{"formula": "NdSBr", "sg": "P4/nmm", "xc": "DFT (PBEsol)", "net spin moment [μ_B/atom]": 1.0}
{"formula": "CdMoN2", "sg": "P63mc", "xc": "DFT (PBEsol)", "volume per atom [Å³/atom]": 12}
{"formula": "scheelite-type SmAsO4", "xc": "DFT (r2SCAN)", "volume per atom [Å³/atom]": 12}
{"formula": "Mo13W2Ta", "sg": "P4/mmm", "xc": "r²SCAN+SOC", "remark": "doubtful", "DOS within ~0.4 eV of E_F [states/eV per atom]": 0.531}
{"formula": "PdMg2", "sg": "Fm-3m", "xc": "DFT-LDA", "DOS within ~0.2 eV of E_F [states/eV per atom]": 0.321, "average Fermi velocity [10⁵ m/s]": 10.12, "Voigt–Reuss–Hill shear modulus [GPa]": 21.23, "Hill Young's modulus E_H [GPa]": 57.44, "C11 [GPa]": 106.6, "C12 [GPa]": 44.16}
{"formula": "SiCl2F3I", "sg": "Cmce", "xc": "PET-MAD-S 1.6+D3(BJ) (machine-learned potential)", "volume per atom [Å³/atom]": 23}
{"formula": "W2Pb2S5Se3", "sg": "P3m1", "xc": "r²SCAN+rVV10", "volume per atom [Å³/atom]": 22}
{"formula": "Ga5In3P7Sb", "sg": "Pm", "xc": "DFT (PBEsol)", "589 nm reflectivity [%]": 38.57, "refractive index at 589 nm": 4.162, "k at 589 nm": 0.675, "refractive index at 193 nm": 1.119, "k at 193 nm": 2.566}
{"formula": "HSbSe2", "sg": "C2/m", "xc": "r²SCAN+D3(BJ)", "orientationally averaged effective hole mass (harmonic average) [m_0]": 0.734, "50th-percentile optical transition energy [eV]": 3.720}
{"formula": "Al6Ga2Fe", "sg": "P-62m", "case": "spins parallel", "xc": "BEEF-vdW", "volume per atom [Å³/atom]": 16}
{"formula": "Ga4InN2As3", "sg": "Imm2", "xc": "PET-OMat-S (machine-learned potential)", "E_f [eV per atom]": -0.1}
{"formula": "PtBaSi3", "sg": "I4mm", "xc": "hybrid DFT (HSE06)", "volume per atom [Å³/atom]": 19}
{"formula": "Ag5Nb", "sg": "P4/mmm", "xc": "DFT (PBEsol)", "DOS within ~0.2 eV of E_F [states/eV per atom]": 0.564}
{"formula": "Pb5Zn3Se4Te4", "sg": "Cm", "xc": "DFT (PBEsol)", "photon energy at which the absorption coefficient reaches 10 μm⁻¹ [eV]": 1.580, "589 nm reflectivity [%]": 43.64, "refractive index at 589 nm": 4.192, "k at 589 nm": 1.672, "refractive index at 193 nm": 1.193, "k at 193 nm": 1.840}
{"formula": "Ga2B2As3Sb", "sg": "P3m1", "case": "-1% biaxial strain in the (10-10) plane", "xc": "PBEsol+D3(BJ)", "DOS within ~0.2 eV of E_F [states/eV per atom]": 0.171}
{"formula": "TaAg6Sb", "sg": "P4/mmm", "xc": "TM", "E_f [eV per atom]": 0.3}
{"formula": "Hf3Ca4O10", "sg": "I4/mmm", "xc": "hybrid DFT (HSE06)", "calculated band gap [eV]": 5.1}
{"formula": "C6H5I2N", "sg": "P212121", "case": "+2% biaxial strain in the (010) plane", "xc": "HSE06+D3(BJ)", "calculated smallest valence-to-conduction band gap at the same k-point [eV]": 3.818, "orientationally averaged effective hole mass (harmonic average) [m_0]": 3.461}
{"formula": "Np", "sg": "P4/nmm", "lab value": "Np (Pnma): volume = 19.22 Å³/atom (diffraction)", "xc": "r²SCAN+SOC", "volume per atom [Å³/atom]": 18}
{"formula": "PbAu2Sb", "sg": "P4/mmm", "case": "on the lattice of Au2SnSb", "xc": "optB88-vdW", "calculated band gap [eV]": 0.0}
{"formula": "Fe6NbTi5", "sg": "Immm", "xc": "v2-sregTM", "net spin moment [μ_B/atom]": 0.0}
{"formula": "Lu2Ca2O5", "sg": "P4/mmm", "xc": "HISS+SOC", "lowest optical phonon frequency at Γ (imaginary shown as negative) [1/cm]": -169.7}
{"formula": "Ca3SiO", "sg": "Imma", "case": "+2% uniaxial strain along [100]", "lab value": "unstrained Ca3SiO (Pnma): volume = 20.98 Å³/atom (diffraction)", "xc": "DFT (r2SCAN)", "volume per atom [Å³/atom]": 21}
{"formula": "Ag3InAl2Se6", "sg": "I-42d", "xc": "hybrid DFT (HSE06)", "E_f [eV per atom]": -0.7}
{"formula": "PdZn6Co", "sg": "P4/mmm", "case": "at 15 GPa", "xc": "PBEsol+DMFT", "calculated band gap [eV]": 0.0}
{"formula": "SnPb4S2Te3", "sg": "I4mm", "xc": "DFT (r2SCAN)", "calculated band gap [eV]": 0.3}
{"formula": "LuSrF5", "sg": "C2/c", "xc": "PET-MAD-S 1.6 (machine-learned potential)", "lowest optical phonon frequency at Γ (imaginary shown as negative) [1/cm]": 47.94}
{"formula": "Al3CoIr2", "sg": "P4/mmm", "xc": "DFT (r2SCAN)", "C13 [GPa]": 149.8, "C33 [GPa]": 377.3, "C44 [GPa]": 146.3, "maximum site-projected spin moment [μB]": 0.689, "polycrystalline Poisson's ratio ν (Hill average)": 0.252, "aggregate compressional wave velocity V_P [km s⁻¹]": 6.009}
{"formula": "Mo7Ni", "sg": "P2/m", "xc": "EAM (force field)", "B_0 [GPa]": 225}
{"formula": "SnPb3S4", "sg": "C2/c", "case": "-0.5% uniaxial strain along [001]", "xc": "DFT (r2SCAN)", "volume per atom [Å³/atom]": 26}
{"formula": "KAgC2N2", "sg": "R-3m", "lab value": "KAgC2N2 (P-31c): formation enthalpy = -16 kJ/mol", "xc": "PET-OMAD-S (machine-learned potential)", "E_f [eV per atom]": 0.1}
{"formula": "Hf2CaBa3O8", "sg": "P-3m1", "xc": "DFT (r2SCAN)", "remark": "doubtful", "orientationally averaged effective hole mass (harmonic average) [m_0]": 1.884}